Simulation summary

As measured, WMgO4 (P2/c) has a formation enthalpy of -2.621 eV/atom (298 K, Kubaschewski's thermochemical tables). When monoclinic WMgO<sub>4</sub> is calculated with PBE+D3, the E<sub>form</sub> is -2.5 eV/atom. Measurements on Ti2O3 (R-3c) find a formation enthalpy of -1521.6 kJ/mol, or -3.1541 eV/atom (298 K). When corundum-type Ti<sub>2</sub>O<sub>3</sub> in R-3c is calculated with DFT (PBEsol), the E<sub>form</sub> is -3.0 eV/atom. Experiment gives RuSb2 (Pnnm) a formation enthalpy of -50.39 kJ/mol (powder, high-temperature direct synthesis calorimetry). When marcasite-type RuSb<sub>2</sub> is calculated with r2SCAN+rVV10, the E<sub>form</sub> is -0.3 eV/atom. We ran optB88-vdW on monoclinic Pr<sub>2</sub>Te<sub>4</sub>O<sub>11</sub> in C2/c and found that its E<sub>form</sub> is -2.0 eV/atom. In the lab, NbBr5 (phase not stated) shows a formation enthalpy of -556.4 kJ/mol, or -0.9611 eV/atom (298 K). We ran LAK on triclinic NbBr<sub>5</sub> in P-1 and found that its E<sub>form</sub> is -1.0 eV/atom. Experimentally, TiS2 (P-3m1) has a formation enthalpy of -407 kJ/mol (powder, thermochemical tables of Kubaschewski et al.). When 1T-TiS<sub>2</sub> in P-3m1 is calculated with BLYP (remark: it relaxed far from the starting structure), the E<sub>form</sub> is -1.4 eV/atom. When SnAu (P63/mmc) is measured, the formation enthalpy is -30.45 kJ/mol (Δ, 273 K). When delta-SnAu in P6<sub>3</sub>/mmc is calculated with PET-OMATPES (a learned potential that was trained on r2SCAN), at its own relaxed structure and not DFT's, the E<sub>form</sub> is -0.1 eV/atom. When GaRu (Pm-3m) is measured, the formation enthalpy is -0.3669 eV/atom (powder, high-temperature direct synthesis calorimetry). We ran HSE06+D3 on B2 GaRu and found that its E<sub>form</sub> is -0.5 eV/atom. When C15 Co<sub>2</sub>Ta is calculated with HSE06+D3, the E<sub>form</sub> is 0.0 eV/atom. As measured, Pt3Sc (Pm-3m) has a formation enthalpy of -380 kJ/mol, or -0.98 eV/atom. When L12 Pt<sub>3</sub>Sc is calculated with HSE06+D3, the E<sub>form</sub> is -1.2 eV/atom. In the lab, B2S3 (P21/c) shows a formation enthalpy of -60.4 kcal/mol (298.15 K, crystalline). We ran r2SCAN meta-GGA on monoclinic B<sub>2</sub>S<sub>3</sub> and found that its E<sub>form</sub> is -0.5 eV/atom. When gillespite I (FeBaSi<sub>4</sub>O<sub>10</sub>) is calculated with r2SCAN+D4, the E<sub>form</sub> is -2.9 eV/atom.